Relaxed structures from a DFT study of interstitial P in HfO2 (Pca21)

They can include metastable forms and reference structures, such as a clean host or a free molecule. Learned potentials proposed many of the starting structures, and made any amorphous part.

A periodic cell (Hf64O128P, charge +4, atomic moments summing to 0.7 μB), relaxed in r2SCAN:
193
Lattice="0 10.0601 10.1175 0 10.0601 -10.1175 -10.4923 10.0601 0" pbc="T T T"
O -3.861 14.896 -8.852
O -6.473 15.292 -8.858
O -1.207 10.229 -8.838
O -9.071 20.114 -8.725
O -1.922 12.946 -8.276
O -7.157 17.953 -8.272
Hf -0.352 8.755 -7.563
Hf -2.838 11.25 -7.556
Hf -5.441 13.923 -7.58
Hf -8.055 16.251 -7.582
P -9.037 21.24 -7.465
O -9.632 20.203 -6.452
O -1.576 10.216 -6.264
O -4.029 14.895 -6.321
O -6.683 15.277 -6.32
O -6.708 20.148 -6.177
O -0.759 7.874 -5.775
O -3.354 12.243 -5.752
O -5.965 12.929 -5.766
O -0.697 12.93 -5.795
O -8.637 17.346 -5.822
O -3.362 17.295 -5.811
O -5.958 17.848 -5.73
Hf -2.462 13.909 -5.051
Hf -2.541 8.873 -5.016
Hf -5.112 11.243 -5.034
Hf -7.701 13.907 -5.044
Hf -5.053 16.192 -5.021
Hf -10.336 16.253 -5.042
Hf -0.032 11.29 -4.868
Hf -7.648 18.818 -4.893
O -9.077 19.988 -3.903
O -1.207 5.223 -3.778
O -3.863 9.876 -3.768
O -6.472 10.252 -3.757
O -9.091 14.907 -3.796
O -3.813 14.879 -3.779
O -6.455 15.261 -3.784
O -1.202 15.259 -3.786
O -9.056 24.957 -3.792
O -1.256 10.209 -3.725
O -3.775 19.935 -3.74
O -6.396 20.247 -3.703
O -7.112 22.895 -3.396
O -1.847 12.838 -3.309
O -9.749 17.296 -3.276
O -9.722 22.354 -3.295
O -1.924 7.865 -3.229
O -4.537 12.228 -3.204
O -7.17 12.915 -3.224
O -4.521 17.251 -3.239
O -7.127 17.911 -3.168
O -1.89 17.931 -3.249
Hf -0.174 3.86 -2.517
Hf -2.794 6.194 -2.496
Hf -0.194 8.842 -2.481
Hf -5.444 8.88 -2.518
Hf -8.04 11.242 -2.491
Hf -2.808 11.225 -2.505
Hf -5.418 13.906 -2.5
Hf -0.163 13.944 -2.507
Hf -8.054 16.23 -2.502
Hf -2.784 16.261 -2.52
Hf -8.013 21.276 -2.519
Hf -5.366 18.916 -2.441
O -4.026 9.842 -1.265
O -9.285 14.917 -1.271
O -4.018 14.903 -1.257
O -6.643 15.292 -1.276
O -1.403 15.286 -1.264
O -9.282 19.938 -1.305
O -9.283 24.98 -1.263
O -1.411 5.211 -1.249
O -6.651 10.256 -1.212
O -1.421 10.256 -1.23
O -4.016 19.949 -1.231
O -6.662 20.312 -1.229
O -8.589 22.311 -0.762
O -0.714 2.86 -0.703
O -3.337 7.198 -0.699
O -5.981 7.883 -0.708
O -0.713 7.892 -0.708
O -3.335 12.243 -0.703
O -8.615 12.251 -0.681
O -5.971 12.915 -0.695
O -0.721 12.921 -0.731
O -8.584 17.264 -0.706
O -3.339 17.294 -0.741
O -5.953 17.977 -0.669
O -0.723 17.955 -0.706
O -3.317 22.286 -0.676
O -5.975 22.972 -0.743
O -8.567 27.34 -0.7
Hf -10.376 11.213 -0.071
Hf -5.023 11.206 -0.078
Hf -2.473 3.857 0.027
Hf -5.078 6.179 -0.015
Hf -2.454 8.894 0.041
Hf -2.428 13.925 -0.003
Hf -7.725 13.958 -0.045
Hf -10.332 16.27 0.006
Hf -5.06 16.308 -0.029
Hf -7.714 18.962 0.029
Hf -2.477 18.973 0.001
Hf -10.326 21.291 0.004
Hf -5.091 21.306 0.033
Hf -7.714 23.972 0.018
Hf -10.325 26.333 -0.001
Hf -7.656 8.86 0.064
O -6.5 15.439 1.225
O -1.262 5.271 1.273
O -3.759 9.961 1.28
O -6.264 10.164 1.293
O -1.182 10.264 1.296
O -9.154 14.892 1.262
O -3.846 14.921 1.252
O -1.221 15.284 1.271
O -3.841 19.931 1.289
O -9.089 19.952 1.259
O -6.465 20.324 1.288
O -9.096 24.983 1.268
O -4.528 7.176 1.778
O -1.932 7.907 1.838
O -1.989 12.933 1.826
O -7.221 13.19 1.783
O -4.566 17.244 1.835
O -9.81 17.266 1.817
O -1.987 17.924 1.791
O -9.8 22.319 1.794
O -4.562 22.305 1.824
O -7.179 22.984 1.807
O -9.787 27.375 1.775
O -9.942 12.184 1.893
O -4.745 12.263 1.893
O -7.211 17.995 1.855
Hf -2.806 6.208 2.527
Hf -0.177 8.902 2.546
Hf -0.183 13.915 2.545
Hf -5.379 14.222 2.463
Hf -8.085 16.308 2.526
Hf -5.443 18.952 2.549
Hf -8.056 21.303 2.547
Hf -0.245 3.991 2.56
Hf -5.369 8.719 2.643
Hf -2.772 11.238 2.595
Hf -2.806 16.255 2.557
Hf -6.577 11.611 2.692
O -1.415 5.236 3.802
O -4.095 9.912 3.83
O -1.442 10.242 3.817
O -9.29 14.907 3.818
O -4.048 14.934 3.815
O -6.661 15.269 3.786
O -1.429 15.281 3.81
O -9.309 19.945 3.814
O -4.118 19.95 3.82
O -6.699 20.32 3.821
O -9.301 24.993 3.794
O -8.576 12.19 3.962
O -5.955 12.811 4.228
O -0.717 12.912 4.341
O -8.585 17.266 4.349
O -3.356 17.267 4.337
O -8.596 22.308 4.349
O -0.708 7.89 4.359
O -3.334 12.24 4.406
O -5.973 17.952 4.362
Hf -2.428 8.861 5.089
Hf -2.442 13.92 5.092
Hf -7.717 13.956 5.056
Hf -10.317 16.29 5.093
Hf -5.082 16.308 5.107
Hf -7.714 18.961 5.074
Hf -10.321 21.302 5.094
Hf -4.976 11.204 5.272
O -3.844 14.9 6.336
O -6.485 15.237 6.288
O -1.188 10.24 6.351
O -9.073 19.93 6.368
O -4.495 12.245 6.947
O -1.9 12.925 6.883
O -9.781 17.25 6.891
O -4.546 17.262 6.886
O -7.156 17.933 6.869
O -9.785 22.287 6.906
Hf -0.153 8.872 7.606
Hf -2.745 11.256 7.641
Hf -5.43 13.932 7.607
Hf -8.04 16.277 7.61
O -6.66 15.266 8.834
O -1.388 10.257 8.867
O -4.042 14.887 8.854
O -9.273 19.904 8.928

A periodic cell (Hf32O64P, charge +4, net moment 1 μB), relaxed in HSE06 with forces of up to 0.13 eV/Å left:
97
Lattice="10.4923 0 0 5.2462 -10.0601 0 5.2462 0 -10.1175" pbc="T T T"
Hf 8.074 -1.182 -10.048
O 11.802 -5.283 -8.885
O 17.124 -5.176 -8.879
O 9.202 -4.798 -8.876
O 14.493 -4.684 -8.901
O 11.964 -0.121 -8.861
O 14.726 -9.968 -8.842
O 19.79 -9.899 -8.823
O 6.67 -0.006 -8.717
O 11.173 -2.934 -8.35
O 5.954 -2.817 -8.359
O 16.24 -7.865 -8.258
O 8.494 -7.188 -8.317
O 13.763 -6.917 -8.319
O 13.703 -2.182 -8.295
O 8.575 -2.139 -8.275
O 11.014 -7.952 -8.216
Hf 15.622 -5.915 -7.66
Hf 10.21 -6.096 -7.581
Hf 12.885 -3.926 -7.623
Hf 7.688 -3.8 -7.587
Hf 4.88 -1.319 -7.576
P 11.926 -8.952 -7.461
Hf 18.167 -8.886 -7.525
Hf 14.396 -8.528 -7.453
Hf 10.376 -1.351 -7.488
O 11.325 -9.987 -6.455
O 8.893 -9.92 -6.251
O 11.696 -5.261 -6.329
O 6.456 -5.15 -6.315
O 14.326 -4.86 -6.336
O 9.059 -4.841 -6.331
O 11.583 -0.144 -6.277
O 14.258 -10.03 -6.185
O 12.396 -7.954 -6.163
O 15.03 -7.314 -5.911
O 12.341 -2.856 -5.858
O 9.768 -7.207 -5.821
O 7.083 -2.764 -5.834
O 9.762 -2.287 -5.752
O 4.477 -2.191 -5.768
O 7.123 -7.871 -5.734
Hf 13.277 -6.211 -5.092
Hf 8.031 -6.213 -5.043
Hf 10.676 -3.923 -5.022
Hf 5.407 -3.838 -5.019
Hf 13.207 -1.239 -5.014
Hf 10.441 -8.844 -4.871
Hf 8.09 -1.299 -4.908
Hf 15.982 -8.906 -4.838
O 6.649 -0.153 -3.913
O 11.932 -5.26 -3.811
O 6.643 -5.243 -3.797
O 9.277 -4.887 -3.79
O 14.502 -4.901 -3.841
O 9.245 -9.932 -3.701
O 14.572 -9.947 -3.704
O 11.935 -0.193 -3.7
O 13.905 -7.311 -3.423
O 11.281 -7.852 -3.3
O 8.661 -7.302 -3.319
O 5.995 -2.86 -3.273
O 11.227 -2.882 -3.262
O 3.362 -2.241 -3.277
O 8.623 -2.222 -3.182
O 6.013 -7.89 -3.147
Hf 12.982 -8.923 -2.574
Hf 5.068 -6.197 -2.533
Hf 10.336 -6.207 -2.509
Hf 7.701 -3.902 -2.505
Hf 12.956 -3.88 -2.528
Hf 5.062 -1.245 -2.503
Hf 7.738 -8.88 -2.411
Hf 10.375 -1.226 -2.448
O 6.47 -5.238 -1.293
O 11.729 -5.226 -1.278
O 3.855 -4.861 -1.297
O 9.115 -4.849 -1.287
O 6.5 -0.229 -1.334
O 9.117 -9.884 -1.197
O 14.336 -9.86 -1.242
O 1.232 -0.216 -1.16
O 12.408 -7.888 -0.773
O 9.759 -7.242 -0.752
O 7.131 -7.887 -0.653
O 4.513 -7.199 -0.735
O 7.143 -2.881 -0.725
O 1.929 -2.829 -0.742
O 4.509 -2.184 -0.723
O 9.774 -2.149 -0.679
Hf 5.336 -8.912 -0.059
Hf 10.735 -8.931 -0.102
Hf 10.682 -3.823 -0.062
Hf 8.023 -6.182 -0.044
Hf 13.276 -6.205 -0.019
Hf 5.403 -3.89 -0.038
Hf 8.01 -1.175 0

A periodic cell (Hf32O64P, charge +3), relaxed in HSE06 with forces of up to 0.18 eV/Å left:
97
Lattice="10.4923 0 0 5.2462 -10.0601 0 5.2462 0 -10.1175" pbc="T T T"
Hf 8.096 -1.196 -10.113
O 19.701 -9.89 -8.868
O 11.784 -5.293 -8.887
O 17.129 -5.185 -8.883
O 9.21 -4.815 -8.867
O 14.484 -4.674 -8.913
O 6.487 -0.229 -8.873
O 11.89 -0.154 -8.855
O 14.631 -9.902 -8.829
O 8.489 -7.19 -8.3
O 13.731 -6.843 -8.264
O 5.92 -2.882 -8.305
O 11.16 -2.933 -8.331
O 13.668 -2.187 -8.302
O 8.56 -2.126 -8.306
O 10.998 -8.079 -8.208
O 16.2 -7.878 -8.218
P 11.993 -9.196 -7.732
Hf 15.624 -5.909 -7.654
Hf 10.226 -6.15 -7.582
Hf 12.881 -3.946 -7.607
Hf 7.704 -3.803 -7.585
Hf 4.841 -1.331 -7.61
Hf 18.161 -8.901 -7.544
Hf 10.372 -1.298 -7.537
Hf 14.275 -8.469 -7.361
O 6.191 -0.003 -6.534
O 8.965 -9.903 -6.309
O 11.696 -5.262 -6.339
O 6.48 -5.165 -6.313
O 9.076 -4.859 -6.347
O 14.351 -4.838 -6.332
O 11.667 -0.197 -6.284
O 14.389 -10.025 -6.152
O 15.057 -7.278 -5.856
O 9.774 -7.189 -5.789
O 12.393 -2.883 -5.815
O 7.13 -2.792 -5.809
O 9.784 -2.288 -5.788
O 4.51 -2.174 -5.771
O 7.156 -7.894 -5.728
O 12.458 -7.919 -5.748
Hf 13.267 -6.228 -5.058
Hf 10.61 -8.817 -4.984
Hf 8.034 -6.207 -5.041
Hf 10.687 -3.917 -5.042
Hf 5.415 -3.84 -5.029
Hf 13.254 -1.206 -5.037
Hf 16.013 -8.932 -4.873
Hf 8.121 -1.287 -4.929
O 6.671 -0.186 -3.904
O 9.287 -9.876 -3.768
O 11.911 -5.258 -3.797
O 6.636 -5.234 -3.8
O 9.272 -4.86 -3.804
O 14.521 -4.848 -3.806
O 14.577 -9.919 -3.703
O 11.954 -0.193 -3.729
O 13.865 -7.233 -3.287
O 11.222 -2.881 -3.258
O 5.991 -2.847 -3.273
O 3.353 -2.194 -3.256
O 5.986 -7.896 -3.155
O 11.203 -7.902 -3.209
O 8.592 -7.211 -3.243
O 8.624 -2.213 -3.198
Hf 12.957 -8.9 -2.574
Hf 5.075 -1.194 -2.553
Hf 5.066 -6.185 -2.532
Hf 10.322 -6.197 -2.511
Hf 7.692 -3.894 -2.518
Hf 12.961 -3.871 -2.543
Hf 10.374 -1.223 -2.467
Hf 7.742 -8.868 -2.447
O 14.313 -9.866 -1.269
O 6.473 -5.233 -1.287
O 11.729 -5.222 -1.275
O 3.852 -4.839 -1.28
O 9.11 -4.833 -1.29
O 6.486 -0.215 -1.323
O 9.122 -9.867 -1.23
O 1.231 -0.194 -1.234
O 12.41 -7.904 -0.714
O 4.522 -7.178 -0.711
O 9.76 -7.208 -0.702
O 7.145 -2.887 -0.726
O 1.921 -2.829 -0.741
O 4.531 -2.168 -0.733
O 9.776 -2.13 -0.671
O 7.129 -7.907 -0.632
Hf 5.291 -8.922 -0.115
Hf 10.697 -8.91 -0.073
Hf 10.672 -3.823 -0.059
Hf 8.016 -6.181 -0.039
Hf 13.273 -6.196 -0.019
Hf 5.4 -3.885 -0.03
Hf 7.978 -1.169 -0.017

A periodic cell (Hf32O64P, charge +2, net moment 1 μB), relaxed in HSE06 with forces of up to 0.17 eV/Å left:
97
Lattice="10.4923 0 0 5.2462 -10.0601 0 5.2462 0 -10.1175" pbc="T T T"
Hf 8.1 -1.186 -10.114
O 19.705 -9.888 -8.867
O 11.788 -5.287 -8.883
O 17.139 -5.159 -8.886
O 9.217 -4.821 -8.862
O 14.478 -4.638 -8.919
O 6.514 -0.213 -8.865
O 11.879 -0.145 -8.853
O 14.634 -9.894 -8.847
O 16.237 -7.808 -8.307
O 8.505 -7.205 -8.302
O 13.772 -6.834 -8.298
O 5.923 -2.865 -8.304
O 11.157 -2.921 -8.319
O 13.666 -2.166 -8.283
O 8.561 -2.127 -8.314
O 11.039 -8.083 -8.185
P 12.057 -9.193 -7.708
Hf 15.609 -5.904 -7.67
Hf 10.23 -6.161 -7.582
Hf 12.878 -3.929 -7.599
Hf 7.708 -3.8 -7.584
Hf 4.852 -1.308 -7.609
Hf 18.122 -8.899 -7.534
Hf 10.367 -1.263 -7.528
Hf 14.336 -8.465 -7.342
O 6.225 -0.015 -6.525
O 9.072 -4.873 -6.351
O 8.994 -9.883 -6.31
O 11.696 -5.274 -6.342
O 6.479 -5.173 -6.316
O 14.348 -4.817 -6.337
O 11.749 -0.33 -6.26
O 9.123 -0.012 -6.127
O 9.773 -7.186 -5.78
O 15.045 -7.23 -5.825
O 12.421 -2.932 -5.767
O 7.126 -2.807 -5.806
O 9.774 -2.315 -5.79
O 4.525 -2.166 -5.77
O 7.156 -7.914 -5.742
O 12.454 -7.923 -5.724
Hf 13.27 -6.224 -5.061
Hf 15.988 -8.98 -4.963
Hf 10.603 -8.828 -4.997
Hf 8.019 -6.215 -5.049
Hf 5.409 -3.851 -5.035
Hf 10.688 -3.921 -5.041
Hf 13.269 -1.211 -5.035
Hf 8.106 -1.301 -4.918
O 6.651 -0.2 -3.897
O 9.274 -9.88 -3.773
O 11.901 -5.264 -3.791
O 6.631 -5.235 -3.802
O 9.258 -4.862 -3.81
O 14.519 -4.85 -3.803
O 14.551 -9.911 -3.699
O 11.936 -0.211 -3.731
O 8.579 -7.211 -3.255
O 13.836 -7.213 -3.261
O 5.989 -2.847 -3.275
O 5.968 -7.901 -3.183
O 11.185 -7.916 -3.208
O 11.206 -2.89 -3.239
O 3.354 -2.201 -3.237
O 8.622 -2.215 -3.181
Hf 12.955 -8.902 -2.581
Hf 5.069 -1.189 -2.553
Hf 7.708 -8.867 -2.473
Hf 5.067 -6.208 -2.538
Hf 10.314 -6.199 -2.523
Hf 7.684 -3.898 -2.516
Hf 12.955 -3.878 -2.541
Hf 10.369 -1.205 -2.475
O 14.312 -9.857 -1.26
O 6.462 -5.226 -1.288
O 11.719 -5.223 -1.273
O 3.843 -4.84 -1.272
O 9.108 -4.829 -1.295
O 6.484 -0.215 -1.319
O 9.11 -9.864 -1.245
O 1.224 -0.189 -1.227
O 12.412 -7.9 -0.728
O 4.526 -7.175 -0.698
O 9.747 -7.208 -0.737
O 7.147 -2.886 -0.717
O 1.924 -2.825 -0.74
O 4.538 -2.163 -0.728
O 9.776 -2.117 -0.662
O 7.121 -7.896 -0.647
Hf 5.296 -8.918 -0.098
Hf 10.691 -8.894 -0.085
Hf 10.674 -3.811 -0.059
Hf 8.019 -6.179 -0.039
Hf 13.266 -6.198 -0.013
Hf 5.396 -3.882 -0.022
Hf 7.978 -1.162 -0.01

A periodic cell (Hf32O64P, charge -2, net moment 1 μB), relaxed in HSE06 with forces of up to 0.26 eV/Å left:
97
Lattice="10.4923 0 0 5.2462 -10.0601 0 5.2462 0 -10.1175" pbc="T T T"
Hf 15.882 -8.905 -10.095
Hf 10.672 -3.902 -10.096
Hf 15.941 -3.879 -10.11
Hf 8.018 -1.169 -10.075
Hf 13.23 -1.211 -10.092
Hf 18.81 -6.393 -9.939
O 10.273 -6.943 -9.422
O 6.342 -0.599 -9.144
O 19.546 -9.793 -8.907
O 17.196 -5.281 -8.907
O 14.552 -4.786 -8.871
O 14.446 -9.844 -8.772
O 11.982 -5.142 -8.841
O 9.231 -4.71 -8.788
O 11.788 -0.262 -8.841
O 13.889 -7.067 -8.387
O 11.228 -2.881 -8.279
O 8.562 -2.144 -8.262
O 13.845 -2.132 -8.282
O 16.375 -7.966 -8.247
O 5.923 -2.97 -8.178
O 8.373 -7.067 -7.912
P 11.156 -8.358 -7.841
Hf 15.664 -6.134 -7.673
Hf 18.149 -8.932 -7.553
Hf 7.682 -3.857 -7.576
Hf 13.012 -3.837 -7.588
Hf 10.331 -1.233 -7.57
Hf 5.105 -1.085 -7.613
Hf 10.257 -6.086 -7.485
Hf 13.532 -8.607 -7.234
O 9.114 -9.887 -6.292
O 6.485 -5.267 -6.311
O 11.753 -5.205 -6.32
O 14.417 -4.857 -6.344
O 9.088 -4.81 -6.255
O 6.618 -0.306 -6.301
O 11.781 -0.251 -6.324
O 14.513 -9.999 -6.175
O 14.938 -7.382 -6.026
O 9.836 -2.23 -5.751
O 7.189 -7.952 -5.692
O 7.227 -2.921 -5.703
O 12.475 -2.899 -5.744
O 4.593 -2.17 -5.749
O 12.526 -7.922 -5.535
O 9.874 -7.098 -5.509
Hf 10.756 -8.904 -5.066
Hf 13.3 -6.115 -5.068
Hf 5.469 -3.84 -5.062
Hf 15.995 -8.954 -5.008
Hf 8.069 -6.243 -5.024
Hf 10.692 -3.874 -5.011
Hf 8.055 -1.207 -4.991
Hf 13.351 -1.213 -5.036
O 9.335 -9.867 -3.773
O 6.668 -5.225 -3.798
O 11.941 -5.226 -3.791
O 9.297 -4.834 -3.754
O 14.547 -4.814 -3.795
O 6.711 -0.182 -3.754
O 11.952 -0.21 -3.828
O 14.585 -9.876 -3.711
O 13.87 -7.177 -3.465
O 6.017 -7.869 -3.326
O 8.556 -7.18 -3.171
O 5.97 -2.858 -3.241
O 11.247 -2.883 -3.232
O 3.351 -2.173 -3.2
O 8.594 -2.226 -3.235
O 11.26 -7.914 -3.11
Hf 5.058 -6.24 -2.585
Hf 7.724 -8.912 -2.536
Hf 10.331 -6.229 -2.51
Hf 7.704 -3.894 -2.521
Hf 12.964 -3.884 -2.461
Hf 5.12 -1.164 -2.501
Hf 10.32 -1.233 -2.495
Hf 13.082 -8.76 -2.414
O 1.234 -0.181 -1.385
O 14.692 -7.657 -1.326
O 6.423 -5.264 -1.278
O 11.648 -5.165 -1.318
O 9.038 -4.882 -1.254
O 9.035 -0.014 -1.256
O 9.087 -9.883 -1.226
O 3.865 -4.978 -1.217
O 6.458 -0.177 -1.231
O 7.11 -7.905 -0.764
O 9.773 -7.214 -0.701
O 1.96 -2.879 -0.688
O 7.145 -2.906 -0.72
O 9.772 -2.261 -0.73
O 4.561 -2.21 -0.698
O 12.394 -7.911 -0.529
Hf 5.357 -8.944 -0.093
Hf 7.991 -6.213 -0.037

A periodic cell (Hf32O64P, charge -3), relaxed in HSE06 with forces of up to 0.16 eV/Å left:
97
Lattice="10.4923 0 0 5.2462 -10.0601 0 5.2462 0 -10.1175" pbc="T T T"
Hf 15.885 -8.899 -10.093
Hf 10.664 -3.911 -10.101
Hf 15.952 -3.866 -10.099
Hf 8.012 -1.159 -10.074
Hf 13.238 -1.207 -10.082
Hf 18.776 -6.348 -9.977
O 10.214 -6.774 -9.556
O 6.35 -0.586 -9.147
O 19.542 -9.772 -8.908
O 17.186 -5.268 -8.901
O 14.556 -4.779 -8.875
O 14.448 -9.835 -8.776
O 11.993 -5.126 -8.847
O 9.201 -4.657 -8.803
O 11.789 -0.254 -8.829
O 13.884 -7.061 -8.385
O 11.229 -2.874 -8.28
O 8.55 -2.123 -8.253
O 13.853 -2.123 -8.276
O 16.376 -7.961 -8.25
O 5.94 -2.957 -8.174
O 8.376 -7.071 -7.954
P 11.153 -8.43 -7.746
Hf 15.662 -6.133 -7.674
Hf 18.155 -8.928 -7.556
Hf 10.277 -6.138 -7.561
Hf 7.691 -3.854 -7.564
Hf 13.017 -3.825 -7.585
Hf 10.323 -1.231 -7.57
Hf 5.129 -1.043 -7.59
Hf 13.5 -8.608 -7.249
O 14.418 -4.868 -6.355
O 9.078 -9.917 -6.285
O 6.49 -5.284 -6.319
O 11.757 -5.233 -6.338
O 9.115 -4.848 -6.283
O 11.762 -0.252 -6.32
O 14.489 -10.004 -6.178
O 6.579 -0.5 -6.164
O 14.948 -7.38 -6.024
O 9.834 -2.246 -5.762
O 7.189 -7.954 -5.7
O 7.267 -2.994 -5.655
O 12.462 -2.911 -5.746
O 4.562 -2.213 -5.748
O 12.578 -7.967 -5.479
O 9.87 -7.129 -5.509
Hf 10.784 -8.933 -5.106
Hf 13.299 -6.128 -5.077
Hf 5.474 -3.853 -5.069
Hf 15.989 -8.957 -5.012
Hf 8.087 -6.253 -5.037
Hf 10.686 -3.9 -5.038
Hf 8.06 -1.234 -4.961
Hf 13.347 -1.225 -5.032
O 9.348 -9.875 -3.78
O 6.665 -5.241 -3.801
O 11.935 -5.227 -3.801
O 9.294 -4.839 -3.766
O 14.543 -4.816 -3.813
O 11.961 -0.209 -3.823
O 14.604 -9.883 -3.708
O 6.739 -0.177 -3.699
O 13.865 -7.159 -3.455
O 6.019 -7.866 -3.337
O 8.558 -7.176 -3.164
O 5.969 -2.854 -3.245
O 11.238 -2.879 -3.246
O 3.353 -2.17 -3.192
O 8.605 -2.231 -3.199
O 11.262 -7.906 -3.099
Hf 5.056 -6.241 -2.587
Hf 7.721 -8.908 -2.539
Hf 10.336 -6.233 -2.514
Hf 7.699 -3.899 -2.527
Hf 12.955 -3.875 -2.484
Hf 5.129 -1.157 -2.497
Hf 10.331 -1.221 -2.469
Hf 13.08 -8.762 -2.414
O 14.687 -7.681 -1.358
O 1.221 -0.137 -1.371
O 6.434 -5.248 -1.293
O 11.662 -5.167 -1.313
O 3.859 -4.946 -1.256
O 9.049 -4.868 -1.26
O 9.022 -0.019 -1.253
O 9.082 -9.874 -1.229
O 6.445 -0.178 -1.207
O 7.115 -7.875 -0.762
O 9.777 -7.201 -0.694
O 1.954 -2.86 -0.71
O 7.147 -2.9 -0.721
O 9.782 -2.252 -0.707
O 4.564 -2.204 -0.688
O 12.389 -7.908 -0.537
Hf 5.36 -8.851 -0.042
Hf 7.999 -6.193 -0.039

A periodic cell (Hf32O64P, charge +4, net moment 1 μB), relaxed in DD-RSH-CAM with forces of up to 0.22 eV/Å left:
97
Lattice="10.4923 0 0 5.2462 -10.0601 0 5.2462 0 -10.1175" pbc="T T T"
Hf 13.256 -1.176 -10.115
Hf 8.074 -1.184 -10.043
O 11.81 -5.273 -8.878
O 17.125 -5.168 -8.869
O 9.208 -4.812 -8.869
O 14.501 -4.695 -8.893
O 11.975 -0.109 -8.867
O 14.738 -9.975 -8.837
O 19.796 -9.912 -8.825
O 11.919 -10.048 -8.713
O 11.184 -2.926 -8.356
O 5.962 -2.806 -8.364
O 16.231 -7.871 -8.259
O 8.496 -7.196 -8.324
O 13.778 -6.928 -8.33
O 8.585 -2.15 -8.287
O 13.714 -2.191 -8.306
O 11.009 -7.952 -8.222
Hf 15.624 -5.922 -7.653
Hf 10.212 -6.101 -7.569
Hf 12.888 -3.924 -7.614
Hf 7.69 -3.797 -7.575
Hf 4.877 -1.321 -7.57
P 11.912 -8.944 -7.466
Hf 18.166 -8.886 -7.518
Hf 14.392 -8.538 -7.454
Hf 10.378 -1.357 -7.481
O 11.304 -9.964 -6.47
O 8.881 -9.935 -6.25
O 11.69 -5.251 -6.322
O 6.446 -5.137 -6.311
O 9.051 -4.855 -6.327
O 14.321 -4.874 -6.334
O 11.574 -0.134 -6.279
O 14.258 -10.038 -6.189
O 12.391 -7.951 -6.183
O 15.02 -7.327 -5.918
O 12.328 -2.845 -5.866
O 9.756 -7.218 -5.825
O 7.076 -2.752 -5.838
O 9.751 -2.299 -5.762
O 4.465 -2.203 -5.776
O 7.117 -7.863 -5.74
Hf 13.278 -6.21 -5.083
Hf 8.03 -6.216 -5.032
Hf 10.675 -3.92 -5.013
Hf 5.407 -3.835 -5.009
Hf 13.205 -1.243 -5.006
Hf 10.438 -8.844 -4.866
Hf 8.093 -1.296 -4.907
Hf 15.984 -8.904 -4.831
O 6.661 -0.14 -3.918
O 6.654 -5.229 -3.791
O 11.943 -5.246 -3.807
O 9.288 -4.9 -3.785
O 14.513 -4.912 -3.837
O 14.582 -9.955 -3.703
O 9.255 -9.942 -3.699
O 11.943 -0.181 -3.7
O 13.918 -7.318 -3.431
O 11.292 -7.842 -3.316
O 8.676 -7.315 -3.329
O 11.241 -2.871 -3.272
O 6.008 -2.848 -3.281
O 3.375 -2.25 -3.285
O 6.027 -7.88 -3.156
O 8.637 -2.231 -3.194
Hf 12.986 -8.92 -2.573
Hf 5.075 -6.197 -2.524
Hf 10.342 -6.21 -2.501
Hf 7.705 -3.896 -2.495
Hf 12.959 -3.876 -2.518
Hf 5.065 -1.248 -2.495
Hf 7.743 -8.878 -2.405
Hf 10.378 -1.227 -2.443
O 6.464 -5.225 -1.287
O 11.722 -5.212 -1.272
O 3.849 -4.87 -1.292
O 9.108 -4.861 -1.283
O 6.494 -0.216 -1.336
O 9.113 -9.894 -1.194
O 14.332 -9.868 -1.242
O 1.226 -0.204 -1.159
O 12.395 -7.878 -0.784
O 9.748 -7.253 -0.765
O 7.118 -7.878 -0.665
O 4.5 -7.207 -0.746
O 7.131 -2.871 -0.734
O 1.917 -2.818 -0.748
O 4.499 -2.193 -0.729
O 9.764 -2.158 -0.693
Hf 5.328 -8.912 -0.058
Hf 10.734 -8.93 -0.098
Hf 10.678 -3.819 -0.051
Hf 8.02 -6.183 -0.037
Hf 13.272 -6.204 -0.011
Hf 5.4 -3.889 -0.026
